DFT results

[r2SCAN0] perovskite KO₃Ta, sheared by +2.4% between the [110] and [001] axes: theoretical smallest direct gap = 5.152 eV; vs measured: unstrained KO3Ta (Pm-3m): smallest direct gap 4.15 eV (295 K, spectroscopic ellipsometry)